DFT results

Calculations on Ir2Ti2Y [Fmmm] with PBEsol yield a density of states N(E) averaged over approximately EF ± 0.4 eV of 0.876 states/eV per atom. Calculations on GaIn5N6 [P3m1] with PBEsol yield an atomic volume of 14.8 A^3/atom. With revTPSS, we obtain for hexagonal SnPt ((11-20)-plane biaxial strain: +1.6%, cell clamped out of plane) a density of states N(E) averaged over approximately EF ± 0.2 eV of 0.381 states/eV per atom, an average Fermi velocity of 9.528 10⁵ m/s, an energy difference ΔE with respect to the unstrained lattice of 9.440 meV atom⁻¹ and an average in-plane stress (tensile positive) of 4.997 GPa. With PBEsol, we obtain for K2RbBiF6 [R3] a ΔHf of -2.65 eV/atom. With B3PW91, we obtain for orthorhombic ZnGeN2 [Pna21] a calculated band gap of 3.56 eV. Experiment gives ZnGeN2 (Pna21) a band gap of 3.4 eV (beta-NaFeO2-type orthorhombic, powder, UV-vis diffuse reflectance). With r²SCAN, we obtain for Zn2Ru4NbGe [P4/mmm] a ρ of 10.46 g/cm^3, an average distance from each atom to its closest neighbor of 2.605 Å, a lattice parameter along the a axis of 4.278 Å, a c of 6.079 Å and a mean distance between the niobium site and the 14 closest atoms of 2.820 Å. With PBEsol, we obtain for CsAcSe2 [P63/mmc] (+1.6% biaxial strain in the (11-20) plane, other dimensions held) (remark: without LO-TO splitting) a top zone-centre optical mode of 160 1/cm. With PBEsol, we obtain for MgCa2NSb [P4/mmm] an atomic volume of 20.3 A^3/atom. With MACE-MPA-0 (machine-learned potential), we obtain for ZnV2O6 [C2] (remark: doubtful) an atomic volume of 14.9 A^3/atom. With PBEsol, we obtain for Nb3Pd [Pm-3n] a density of states N(E) averaged over approximately EF ± 0.4 eV of 1.106 states/eV per atom, a Hill-averaged shear modulus GH of 76.10 GPa, an E_Hill of 202.9 GPa, an elastic stiffness c11 of 367.8 GPa, an elastic stiffness c12 of 120.0 GPa and an elastic stiffness c44 of 54.30 GPa. Calculations on Al2BP3 [P3m1] (-1.5% biaxial strain in the (0001) plane) with HSE06 yield a calculated band gap of 1.59 eV. With HSE12, we obtain for Ca3YLu2Rh6 [Cmmm] a density of states N(E) averaged over approximately EF ± 0.4 eV of 0.238 states/eV per atom.